DFT results

- In<sub>7</sub>Te<sub>10</sub> [No. 155], point defect Cd<sub>In</sub> (site 3 of 3), 1 in 14: DFT-PBEsol a-axis lattice constant 14.86 Å, c-axis length 18.77 Å, mean distance between the dopant and its 4 nearest neighbours 2.816 Å, relative change in volume per atom -0.554 %
- Bi<sub>2</sub>Ge<sub>3</sub>O<sub>9</sub> [No. 176], point defect In<sub>Ge</sub>, 1 in 6: r2SCAN+D3(BJ) (remark: doubtful: it includes the strain energy of another functional's geometry) substitution energy 2.57 eV
- Ca3Mg4 [I4/mmm], (001) surface, 14.7 Å film: DFT (r2SCAN) mean nearest-neighbor separation 3.231 Å, slab thickness between the outermost nuclei 11.84 Å, min. internuclear distance 3.082 Å
- (111) Cu<sub>2</sub>P surface [No. 225], 15.6 Å film: r2SCAN+D3(BJ) WF 4.87 eV
- YPt<sub>2</sub>Al [No. 166]: DFT (r2SCAN) a-axis lattice constant 4.328 Å, c-axis length 14.10 Å, ρ<sub>calc</sub> 11.02 g/cm³, mean nearest-neighbor separation 2.686 Å, min. internuclear distance 2.582 Å
- TaMoCo<sub>4</sub> [No. 12], point defect Ta<sub>Co</sub><sup>0</sup> (site 3 of 3), 36-atom cell: DFT (r2SCAN) average DOS within approximately ±0.4 eV of the Fermi level 1.091 states/eV per atom, spin polarization ratio near the Fermi energy -15.60 %, total spin moment per cell 39.89 Bohr magnetons, largest atomic spin magnetic moment 1.758 Bohr magnetons
- wolframite-type magnesium molybdate [No. 13], point defect In<sub>Mo</sub>, 1 in 4: MN15 calculated largest gap near E<sub>F</sub> 4.269 eV, calculated HOMO-LUMO energy gap ΔE<sub>HL</sub> 4.269 eV, total spin moment per cell 3 Bohr magnetons, largest atomic spin magnetic moment 0.728 Bohr magnetons [expt.: undoped MgMoO4 (C2/m): band gap 4.97 eV (single crystal, optical absorption edge)]
- Ca<sub>2</sub>MgCoRh [No. 15]: HISS calculated VBM–CBM gap 0.00 eV
- Sr<sub>2</sub>GeNAs [No. 11]: DFT (r2SCAN) m<sub>e</sub>* 0.26 m0
- Ni<sub>3</sub>In<sub>2</sub>Se<sub>2</sub> shandite: vdW-DF-C09 average DOS within approximately ±0.4 eV of the Fermi level 0.532 states/eV per atom
- PdP<sub>2</sub>S<sub>6</sub> [No. 5], 2D form, 1 layer: r2SCAN+D3(BJ) m<sub>e</sub>* 0.87 m0
- BaTiO3 [C2221], Bi substituting for Ba (site 1 of 2), 1 in 6: DFT-PBEsol a-axis lattice constant 5.713 Å, lattice constant b 9.850 Å, c-axis length 13.88 Å, relative change in volume per atom -0.034 %
- SrZn2In [R3m], neutral B interstitial, 32-atom cell: DFT-PBEsol average DOS within approximately ±0.4 eV of the Fermi level 0.475 states/eV per atom
- (010) RhPd<sub>5</sub> surface [No. 65], 11.6 Å film: WC (remark: doubtful: it includes the strain energy of another functional's geometry) surface energy 1.86 J/m²
- Ca<sub>2</sub>FeWO<sub>6</sub> [No. 146]: DFT (r2SCAN) average DOS within approximately ±0.4 eV of the Fermi level 0.171 states/eV per atom, spin polarization ratio near the Fermi energy -99.70 %, largest atomic spin magnetic moment 3.681 Bohr magnetons
- BaPt4Si4, (100) film, about 13 Å thick (on the ordered crystal's own axes), with Pd for the outermost Pt: DFT (r2SCAN) WF 3.96 eV
- Y4Hf2As5P [Cm]: DFT (r2SCAN) a-axis lattice constant 20.79 Å, lattice constant b 3.975 Å, c-axis length 6.884 Å, ρ<sub>calc</sub> 6.917 g/cm³, mean nearest-neighbor separation 2.776 Å, conventional-cell β 109.3 °
- (110) Mg<sub>4</sub>Ag<sub>5</sub>Sn surface [No. 123], 9.6 Å film: MVS average DOS within approximately ±0.2 eV of the Fermi level 0.309 states/eV per atom
- Ag<sub>2</sub>SiTe<sub>3</sub> [No. 8], point defect Hg<sub>Ag</sub>, 1 in 12: PET-OMAD-S (machine-learned potential) substitution energy 0.06 eV
- Ti<sub>2</sub>Co [No. 139]: hybrid DFT (HSE06) magnetization M 0.16 μB per atom
- (110) CoCr<sub>2</sub>Te<sub>4</sub> surface [No. 12], 11.2 Å film: DFT-PBEsol magnetization M 0.88 μB per atom
- CoNiCu4 [Cm], (010) surface, 7.4 Å film: DFT (LDA) calculated VBM–CBM gap 0.00 eV
- Cu3P [P63cm]: MS1 average DOS within approximately ±0.4 eV of the Fermi level 0.151 states/eV per atom
- Al5As2Sb3 [Cm], (010) surface, 8.4 Å film: rev-vdW-DF2 IP 5.22 eV
- (100) MgCd<sub>2</sub>S<sub>2</sub>Se surface [No. 44], 6.2 Å film: MACE-MPA-0 (machine-learned potential) surface energy 0.41 J/m²
- W2Ru6Si3Ge [I4mm]: DFT-PBEsol mean atomic volume 13.2 Å³ per atom
- TlGeSbBr6 [P312], (11-20) surface, 7.1 Å film: hybrid DFT (HSE06) (remark: doubtful: the cells may differ in a second way, such as a distortion that only some of them made, so their differences needn't come from the stated change) calculated VBM–CBM gap 3.29 eV
- Ruddlesden-Popper strontium orthotitanate, point defect Lu<sub>Sr</sub>, 1 in 10: DFT (r2SCAN) (remark: doubtful) total spin moment per cell 0.111 Bohr magnetons, largest atomic spin magnetic moment 0.018 Bohr magnetons
- V<sub>8</sub>Al [No. 139]: DFT-PBEsol mean atomic volume 13.3 Å³ per atom
- (100) MgAu<sub>8</sub>Ga<sub>2</sub> surface [No. 12], 14.2 Å film: PET-OMat-S (machine-learned potential) surface energy 0.58 J/m²
- γ-GaSe [R3m], Ta substituting for Se (site 1 of 2), 7.14% Ta: rev-vdW-DF2 total spin moment per cell 0.998 Bohr magnetons, largest atomic spin magnetic moment 0.635 Bohr magnetons
- NpIr2Si2 [P4/nmm], (100) surface, 8.2 Å film: DFT-PBEsol (remark: not the ground state) calculated VBM–CBM gap 0.00 eV